First-principles data

Task: estimate the PET-OMat-S (machine-learned potential) result for Fe₂Co₆NiSi₃ (P-3m1, no. 164).
Answer: elastic tensor component C44 57.59 GPa

Q: What does HSE06@PBE give for GeSiO₄ (Pc, no. 7)?
A: The computed band gap is 6.5 eV.

Q: What does HSE06 give for a 2D slab of Bi₂TeSe₂ (C2/m, no. 12) (number of layers: 1)?
A: The computed Eg^dir is 1.735 eV.
Measurements on bulk Bi2TeSe2 (alloy, R-3m) find a band gap of 0.25 eV (ARPES at 10-80 K).

Q: What does r2SCAN give for a (100) slab of In₂NAs (Pmn2₁, no. 31) (thickness t = 3.9 Å)?
A: The ionization potential is 5.3 eV.